DFT results

* LaCuSn2 (Cmcm): r2SCAN crystallographic density D<sub>x</sub> 7.46 g/cm3, energy above the lowest-energy combination of other phases 2 meV per atom, cohesive energy E<sub>c</sub> 4.19 eV/atom, DOS at the Fermi level 0.25 per eV per atom
* ThBiPo (No. 129): PET-MAD, harmonic, on a structure that the potential relaxed and DFT didn't frequency of the softest zone-centre optic mode with a machine-learning interatomic potential (negative when imaginary) 50 1/cm, ω<sub>max</sub>(Γ) (MLIP, no LO-TO splitting) 122 1/cm, lowest phonon frequency at cell-doubling wavevectors from a machine-learning potential (negative if imaginary) 26 1/cm, most negative phonon frequency (MLIP, 0 if no imaginary modes) 0 1/cm, highest phonon wavenumber calculated with a machine-learning force field 129 1/cm, mean phonon frequency ⟨ω⟩ (MLIP) 83 1/cm
* Na<sub>2</sub>Te<sub>4</sub>O<sub>9</sub> (No. 2): r2SCAN average volume per atom 15.6 Å³ per atom; vs measured: Na2Te4O9 (Pccn): volume = 15.48 Å³/atom (298 K, diffraction)
* LaB<sub>2</sub>C<sub>4</sub> (No. 63): r2SCAN formation energy per atom -0.32 eV/atom
* SrHfZrSnO6 (R3): the Bethe-Salpeter equation (on r²SCAN's bands) Bethe-Salpeter binding energy E<sub>b</sub> of the first singlet exciton 0.414 eV, E(first bright exciton) − E(S<sub>1</sub>) 0.000 meV, total oscillator strength of the lowest bright exciton 0.67 per nm³, polarization-maximized oscillator strength of the lowest bright excitonic transition 1.0 per nm³, singlet–triplet energy gap ΔE<sub>ST</sub> 317.6 meV
* rutile PtO<sub>2</sub> (No. 136): HSE06 calculated minimum direct energy gap 0.62 eV
* CsPaO<sub>3</sub> (No. 221): r2SCAN r2SCAN electronic dielectric constant 4.59
* LuTiB<sub>4</sub> (No. 191): r²SCAN, from the Fermi surface mean plasma energy ħω_p 5.56 eV
* NaPdH<sub>4</sub> (No. 65): r²SCAN+rVV10 transport spin polarization (negative if minority spins dominate) 0.0 %, Fermi speed 6.88 10⁵ m/s, lowest plasma frequency ω<sub>p</sub> along any direction 2.57 eV, ρλ product 39.6 10⁻¹⁶ Ω m², resistivity–mean free path product along the most favorable axis 28.7 10⁻¹⁶ Ω m², product of bulk resistivity and mean free path along the least favourable axis 49.2 10⁻¹⁶ Ω m²
* Li<sub>2</sub>SrMg<sub>5</sub>P<sub>2</sub> (No. 129): r2SCAN calculated VBM–CBM gap 0.00 eV
* LiNbS<sub>2</sub> (No. 160): r²SCAN+rVV10 m*<sub>DOS</sub>,e 2.16 m_0, smallest principal value of the conduction-band effective mass tensor 0.53 m_0, largest principal value of the conduction-band effective mass tensor 0.75 m_0, interband spacing to the next-higher band at the electron band edge 1.06 eV, m*<sub>DOS</sub>,h 0.58 m_0, lowest hole effective mass in any crystal direction 0.55 m_0
* BaO (No. 216): a calculation of effective masses (r²SCAN on HSE06's structure, without spin-orbit coupling) avg. m<sub>h</sub>* 2.326 m_0, m*<sub>DOS</sub>,e 0.416 m_0, smallest principal value of the conduction-band effective mass tensor 0.421 m_0, largest principal value of the conduction-band effective mass tensor 0.421 m_0, interband spacing to the next-higher band at the electron band edge 4.78 eV, m*<sub>DOS</sub>,h 8.13 m_0; vs measured: BaO (phase not stated): electron mass = 0.86 m_e (500 to 700 K, polaron, Hall mobility)
* Heusler Co2MnSb (Fm-3m): r2SCAN largest local moment 3.60 μ_B, μ<sub>0M</sub> 1.31 T, energy of the lowest non-ferromagnetic order relative to the ferromagnetic state 210 meV per magnetic atom
* GeSi<sub>9</sub> (No. 119): HSE06 formation energy per atom 0.01 eV/atom
* NaBF<sub>4</sub> (No. 88): r2SCAN calculated minimum direct energy gap 9.18 eV
* InNbF<sub>6</sub> (No. 148): r²SCAN+rVV10 average volume per atom 15.4 Å³ per atom
* TiTaSe4 (P2/m): r2SCAN transport spin polarization (negative if minority spins dominate) 0.0 %, lowest plasma frequency ω<sub>p</sub> along any direction 1.26 eV, intraband plasma frequency maximised over crystal directions 4.44 eV, ρλ product 21.3 10⁻¹⁶ Ω m², resistivity–mean free path product along the most favorable axis 13.7 10⁻¹⁶ Ω m², product of bulk resistivity and mean free path along the least favourable axis 160.4 10⁻¹⁶ Ω m²
* Th3Ru (Pnma): r2SCAN net magnetization 0.00 Bohr magnetons per atom
* Ca<sub>2</sub>PtGe<sub>3</sub> (No. 191): r2SCAN energy width ΔE of the transparent range above the lowest plasmon resonance 0.31 eV, bandwidth of hyperbolic dispersion 0.00 eV, C* value in CIELAB colour space 6, lightness L* 73, a* -6, b* color value (+ yellow, − blue) 0.00
* inverse Heusler Fe<sub>2</sub>RhGe: r2SCAN net magnetization 1.36 Bohr magnetons per atom
* CaAl<sub>4</sub> (No. 139): r2SCAN solar absorption efficiency of a flat surface 38 %, plasmonic quality factor −ε<sub>1</sub>/ε<sub>2</sub> at 633 nm 0.00, R(633 nm) 60 %, T<sub>vis</sub> (daylight, 10 nm thick film) 12 %, absolute reflectance anisotropy between polarizations at 633 nm 5 points, second-largest principal plasma energy ħω_p as a fraction of the largest 1
* YAgTe<sub>2</sub> (No. 156), temperature: 600, bands: hse06, doping: 20: Boltzmann transport at a constant relaxation time (r²SCAN's bands fitted to HSE06's, with spin-orbit coupling) n-type Seebeck coefficient S (CRTA, n = 10²⁰ cm⁻³, T = 600 K) -294 μV K⁻¹, transport effective mass of electrons for n = 10²⁰ cm⁻³ at 600 K 0.70 m_0, Fermi surface complexity factor at 600 K for an electron concentration of 10²⁰ cm⁻³ 5.8, n-type PF_max (600 K, τ = 10 fs) 58.2 μW/(cm K²), n-type PF_max (best axis, 600 K, τ = 10 fs) 86.1 μW/(cm K²), n-type PF_best/PF_worst at 600 K and the optimal doping for the best axis 18.7
* HfZrN<sub>2</sub>S (No. 156): r²SCAN, averaged at 300 K avg. m<sub>h</sub>* 0.49 m_0
* RbBe<sub>2</sub>F<sub>5</sub> (No. 157): PBEsol formation energy per atom -3.17 eV/atom
* WOTeCl₆ (C2, No. 5): HSE06 calculated minimum direct energy gap 0.86 eV
* NaSr2ReO6 (I4/m): r2SCAN net magnetization 0.00 Bohr magnetons per atom
* LuYRh<sub>2</sub> (No. 225): PBE net magnetization 0.00 Bohr magnetons per atom
* Li<sub>4</sub>Zn<sub>3</sub>Ge (No. 115): PBEsol net magnetization 0.00 Bohr magnetons per atom
* Pd<sub>2</sub>PtTl (No. 139): r2SCAN formation energy per atom -0.17 eV/atom
* SbF<sub>5</sub> (No. 87): r2SCAN Fröhlich coupling constant for electrons 4.32, binding energy of the large electron polaron 208.3 meV, Fröhlich coupling constant for holes 22.64, mean longitudinal optical phonon energy ħω_LO 45 meV, clamped-ion dielectric constant ε<sub>∞</sub> for polaron modeling 2.12, static dielectric constant used in the polaron calculation 5.5
* YAlTe (No. 164): r²SCAN+rVV10 net magnetization 0.00 Bohr magnetons per atom
* Pt<sub>2</sub>CuZn (No. 225): PBEsol electron-phonon resistivity at 300 K 2.5 micro-ohm cm